C7H5Br2O2Re (P21/m): calculated and measured properties

Volume: calculated: r²SCAN+rVV10 13.43 Å³/atom | expt.: 14.30 Å³/atom (296 K, diffraction)